Computed values

LDA+SOC gives Sn (space group Pm-3m) an average electron speed at the Fermi level of 13.83 10⁵ m/s.
PBE predicts that AuCu9Ga2 (space group P3m1) (+1.6% biaxial strain in the (0001) plane) has a lattice strain perpendicular to the (0001) planes of -1.486 %.
r2SCAN+D3(BJ) gives ZnC2S4 (space group P21/c) (-1.5% uniaxial strain along [001]) (remark: doubtful: the gap is so narrow that the bands may be crossed or inverted) a computed smallest direct gap of 0.208 eV.
PBEsol predicts that MoNi2Sn (space group Fm-3m) (+1.5% biaxial strain in the (001) plane) has a DOS within ~0.2 eV of E_F of 1.095 states/eV per atom, an average electron speed at the Fermi level of 2.310 10⁵ m/s, a spin polarization ratio near the Fermi energy of 31.65 %, a largest single-site spin moment (m_max) of 0.724 μ_B, a strain energy E_s of -0.977 meV per atom and an average in-plane stress (tensile positive) of -0.515 GPa.
PBEsol predicts that L12 Ni3Al has an atomic volume of 11 Å³/atom.
PW91 predicts that TiSn2HfO8 (space group P-1) has a harmonic average of the effective mass of holes over crystal directions of 1.800 m0.
PBE gives Ru2PtNi (space group P2/m) a computed energy band gap of 0.0 eV.
LDA gives Mg4Zn3O7 (space group R-3m) a CBM effective mass of 0.29 m0.
Measurements on MnPd2Ge (Fm-3m) find a saturation moment per atom of 0.8 μB. r2SCAN gives Heusler MnPd2Ge (space group Fm-3m) a net magnetization of 1.1 Bohr magnetons per atom.
PBE predicts that Hf2CN (space group R-3m) (remark: doubtful) has a nearest-neighbor distance averaged over all atoms of 2.291 Å and a lattice parameter c of 15.92 Å.
In experiments on unstrained AgCl (Fm-3m), the volume is 21.33 Å³/atom (diffraction). GFN1-xTB (tight binding) gives rock-salt AgCl (space group Fm-3m) (-1.5% uniaxial strain along [110]) an atomic volume of 22 Å³/atom.
In experiments on unstrained InN (P63mc), the volume is 15.39 Å³/atom (diffraction). PBE gives wurtzite InN (-1% biaxial strain in the (10-10) plane) an atomic volume of 16 Å³/atom.
MACE-MPA-0 (machine-learned potential) gives NbMo2 (space group P-3m1) a formation energy from the elements of 0.3 eV/atom.
PBE gives HfSnS4 (space group P4/mmm) (at 1 GPa) a DOS within ~0.2 eV of E_F of 0.520 states/eV per atom.
PBE predicts that Ti4AlN5 (space group C2/m) has an atomic volume of 9 Å³/atom.
PBE+D3(BJ) predicts that La2O3 (space group Pnma) (remark: doubtful: it includes the strain energy of another functional's geometry) has a total energy with respect to the Ia-3 structure of 69.37 meV per atom.